DFT results

Within r²SCAN+rVV10, hexagonal ordered PtTe₁.₅S₀.₅ (space group P6₃mc) is found to have a magnetic moment of 0.00 μB per atom. Within DFT-r2SCAN, Bi2Sn2S5 (space group Pnma) is found to have an average volume per atom of 26.1 Å3/atom. Within DFT-r2SCAN, orthorhombic La₃SbN (space group Pnma) is found to have a theoretical density of 6.70 g/cm³, a cohesive energy Ec of 5.06 eV/atom and a DOS at the Fermi level of 0.43 per eV per atom. Within DFT-r2SCAN, triclinic Al₉Mg₇Sr₃CsN₁₆ (space group P1) is found to have a theoretical density of 3.82 g/cm³, a ΔE vs. competing phases of 35 meV per atom and a cohesive energy Ec of 4.76 eV/atom. trigonal MgSb₂O₆ (space group P321) was studied in r²SCAN+rVV10, where its G equals 86 GPa and its Young modulus equals 218 GPa. Within HSE06+D3, rhombohedral Bi₄CuNiMg₂Dy₂ (space group R3m) is found to have an average volume per atom of 23.4 Å3/atom. Within RPBE, the (101̄0) face of hexagonal Pd₆SiTe₂ (space group P6̄2m) is found to have a H adsorption energy (RPBE) of 0.00 eV. Within DFT-r2SCAN, the (110) face of tetragonal AlRe₅WV₃ (space group I4/mmm) is found to have a surface formation energy of 3.82 J m-2. Within DFT-r2SCAN, hexagonal Au₅Sr (space group P6/mmm) is found to have an average volume per atom of 21.3 Å3/atom. Measurements on it find a volume of 21.10 Å³/atom (diffraction). Within DFT-HSE06, tetragonal SnZn₁₆Cd₈Mg₇Te₃₂ (space group P4̄2m) is found to have a calculated band gap with SOC of 1.04 eV, a theoretical density of 5.11 g/cm³ and a ΔE vs. competing phases of 30 meV per atom. Within DFT-r2SCAN, trirutile Ta₂MgO₆ is found to have a bulk elastic modulus of 194 GPa. Experimentally, it has a bulk modulus of 205.8 GPa (powder, high-pressure synchrotron X-ray diffraction). Within DFT-r2SCAN, hexagonal Zn₉Ir₂Ru (space group P6₃/mmc) is found to have a bulk elastic modulus of 161 GPa. Within DFT-r2SCAN, the (001) surface of TiTa3Si2 (space group Cmmm) is found to have a surface formation energy of 2.78 J m-2. The (101) surface of TiVB3 (space group Cmcm) was studied in DFT-r2SCAN, where its workfunction equals 4.42 eV. CaAl2C2 (space group P-3m1) was studied in HSEsol, where its magnetic moment equals 0.00 μB per atom. Ho3Pt2 (space group R-3) was studied in DFT-r2SCAN, where its average volume per atom equals 23.6 Å3/atom. monoclinic RbCsSiTe₃ (space group P2/m) was studied in r²SCAN+rVV10, where its theoretical density equals 4.15 g/cm³, its ΔE vs. competing phases equals 10 meV per atom and its cohesive energy Ec equals 3.14 eV/atom. The (100) face of cubic LaRa₂SbO₆ (space group Fm3̄m) was studied in G0W0@r²SCAN, with the vacuum from r²SCAN, where its G0W0 ionization potential of the most stable surface equals 5.90 eV and its depth of the G0W0 quasiparticle conduction band edge below the vacuum level equals -0.09 eV. Within DFT-r2SCAN, Mn2RuIr3 (space group P4/mmm) is found to have a theoretical density of 15.89 g/cm³, a ΔE vs. competing phases of 20 meV per atom, a cohesive energy Ec of 5.98 eV/atom and a DOS at the Fermi level of 0.59 per eV per atom. tetragonal SnGa₂MgLi₄O₈ (space group P4₃2₁2) was studied in DFT-r2SCAN, where its theoretical density equals 4.90 g/cm³, its ΔE vs. competing phases equals 32 meV per atom and its cohesive energy Ec equals 4.70 eV/atom. Mg4W3O12(O2) (space group C2/c) was studied in r²SCAN+U, where its bulk elastic modulus equals 126 GPa. Hf on Ta's site in sulvanite-type Cu3TaS4 (space group P-43m) was studied in r²SCAN, against HSE06's band edges, where its acceptor transition level of the dopant relative to the valence-band maximum equals 0.15 eV and its depth of the defect's deepest level from the nearer band edge equals 0.15 eV. rhombohedral VFeO₃ (space group R3̄) was studied in r²SCAN+U, where its bulk elastic modulus equals 218 GPa. H at an interstitial site in triclinic ordered Hf₀.₅Ti₀.₅O₂ (space group P1̄) was studied in derived from the study of a defect (r²SCAN, against HSE06's band edges), and from the study of self-trapping (r²SCAN, with the carrier's self-interaction removed), where its energy cost of replacing a hole with a proton equals -1.76 eV.